DFT results

| Compound | Symmetry | Case | Functional | Remark | Result | experiment |
|---|---|---|---|---|---|---|
| HfTi3N4 | P4/mmm | +0.5% biaxial strain in the (001) plane | DFT-PBE | - | DOS near EF (about ±0.2 eV) 0.429 states/eV per atom; strain energy per atom 0.891 meV atom⁻¹; average in-plane stress (tensile positive) 3.115 GPa | - |
| hexagonal Ni2In | P63/mmc | constrained to the Cu2In lattice | DFT-PBEsol | - | DOS near EF (about ±0.2 eV) 0.805 states/eV per atom; largest on-site spin moment 0.000 μB | - |
| orthorhombic CuAl3 | Cmmm | - | AM05 | - | DOS near EF (about ±0.2 eV) 0.351 states/eV per atom; mean Fermi speed 10.29 10⁵ m/s | - |
| In | Fm-3m | - | DFT-r2SCAN | - | DOS near EF (about ±0.2 eV) 0.428 states/eV per atom; mean Fermi speed 15.20 10⁵ m/s; elastic stiffness c11 41.62 GPa; elastic stiffness c12 43.57 GPa; elastic stiffness c44 6.75 GPa | - |
| B1 YAs | - | - | AM05 | - | DOS near EF (about ±0.2 eV) 0.115 states/eV per atom; Hill shear modulus 55.87 GPa; VRH Young's modulus 137.1 GPa; elastic stiffness c11 202.1 GPa; elastic stiffness c12 24.55 GPa; elastic stiffness c44 40.61 GPa | - |
| AuCo4In3 | P-6m2 | - | DFT-PBE | - | DOS near EF (about ±0.2 eV) 1.093 states/eV per atom; near-EF spin polarization -65.43 %; largest on-site spin moment 1.862 μB | - |
| hexagonal LiHgB2 | P-6m2 | P = 6 GPa | DFT-PBEsol | - | DOS near EF (about ±0.2 eV) 0.300 states/eV per atom; mean Fermi speed 6.097 10⁵ m/s | - |
| full-Heusler MnRu2Si | - | - | SCAN | not the ground state | DOS near EF (about ±0.2 eV) 0.529 states/eV per atom; mean Fermi speed 3.366 10⁵ m/s; near-EF spin polarization 93.74 %; largest on-site spin moment 3.143 μB | - |
| hexagonal ordered Ta0.4Nb0.6N | P-6m2 | (0001) biaxial strain, ε = -0.8% | DFT (LDA) | - | DOS near EF (about ±0.2 eV) 0.082 states/eV per atom | - |
| Mo | Im-3m | - | RPBE | - | DOS near EF (about ±0.2 eV) 0.638 states/eV per atom; mean Fermi speed 7.710 10⁵ m/s; Hill shear modulus 119.3 GPa; VRH Young's modulus 310.0 GPa; elastic stiffness c11 455.4 GPa; elastic stiffness c12 157.9 GPa | shear modulus 125.6 GPa (bcc, polycrystal, 298 K), Young's modulus 343 GPa (bcc), C11 460 GPa (single crystal, 293 K, ultrasonic), C12 163 GPa (body-centered cubic, quoted earlier experiment) |
| cubic RhMg | Pm-3m | constrained to the RhAl lattice | RPBE | - | DOS near EF (about ±0.2 eV) 0.526 states/eV per atom; mean Fermi speed 6.795 10⁵ m/s | - |
| tetragonal Lu6GaAlC2 | P4/mmm | - | DFT-PBE | doubtful | DOS near EF (about ±0.2 eV) 0.158 states/eV per atom | - |
| hexagonal BaAlSn | P-6m2 | constrained to the BaAlGe lattice | DFT-r2SCAN | - | DOS near EF (about ±0.2 eV) 0.434 states/eV per atom; mean Fermi speed 5.296 10⁵ m/s; Hill shear modulus 41.32 GPa; VRH Young's modulus 104.4 GPa; elastic stiffness c11 159.6 GPa; elastic stiffness c12 75.56 GPa | - |
| orthorhombic PdNiSi2 | Pmc21 | -3% (100) biaxial strain, out-of-plane dimension fixed | DFT-PBE | - | DOS near EF (about ±0.2 eV) 0.232 states/eV per atom; strain energy per atom 29.48 meV atom⁻¹; average in-plane stress (tensile positive) -12.25 GPa | - |
| monoclinic Ni2PtPd | C2/m | (001) biaxial strain, ε = -3% | DFT-PBEsol | - | DOS near EF (about ±0.2 eV) 1.465 states/eV per atom; mean Fermi speed 2.642 10⁵ m/s; near-EF spin polarization -62.69 %; largest on-site spin moment 0.756 μB; strain energy per atom 26.28 meV atom⁻¹; average in-plane stress (tensile positive) -11.26 GPa | - |
| tetragonal RuO2 | P42/mnm | (001) biaxial strain, ε = -2.4% | DFT (LDA) | - | DOS near EF (about ±0.2 eV) 0.520 states/eV per atom | - |
| cubic Li2AuBi | F-43m | - | DFT-PBEsol | - | DOS near EF (about ±0.2 eV) 0.121 states/eV per atom | - |
| tetragonal ZrWTe8 | P422 | +1.6% uniaxial deformation along [110] | DFT (LDA) | - | DOS near EF (about ±0.2 eV) 0.281 states/eV per atom | - |
| FeO | Fm-3m | - | MS2 | - | DOS near EF (about ±0.2 eV) 0.598 states/eV per atom; mean Fermi speed 3.396 10⁵ m/s; near-EF spin polarization -98.78 %; largest on-site spin moment 3.603 μB | ordered moment 4.03 μB (for Fe, for the composition Fe₀.₉₉O, at 8 K, by neutron diffraction, on a powder) |
| orthorhombic Fe2CoPd3Ni2 | Pmmm | - | AM05 | - | DOS near EF (about ±0.2 eV) 0.591 states/eV per atom; near-EF spin polarization -53.16 %; largest on-site spin moment 2.970 μB | - |
| hexagonal WPH | P-6m2 | constrained to the WPF lattice | r²SCAN+rVV10 | - | DOS near EF (about ±0.2 eV) 0.573 states/eV per atom | - |
| cubic Fe3Sn | Fm-3m | - | WC | - | DOS near EF (about ±0.2 eV) 0.854 states/eV per atom; mean Fermi speed 3.310 10⁵ m/s; near-EF spin polarization -33.32 %; largest on-site spin moment 2.587 μB | Fe3Sn (P63/mmc): ordered moment 2.27 μB (single crystal, for Fe, 2 K, SQUID saturation magnetisation per Fe) |
| orthorhombic TiMo2 | Fmmm | (010) biaxial strain, ε = +1.5% | rSCAN | - | DOS near EF (about ±0.2 eV) 0.981 states/eV per atom; mean Fermi speed 4.738 10⁵ m/s | - |
| tetragonal KSnO3 | P4mm | shear strain of +1.8% between the [100] and [001] directions | DFT-r2SCAN | - | DOS near EF (about ±0.2 eV) 0.990 states/eV per atom; strain energy per atom 0.419 meV atom⁻¹; shear component of the stress tensor 0.456 GPa | - |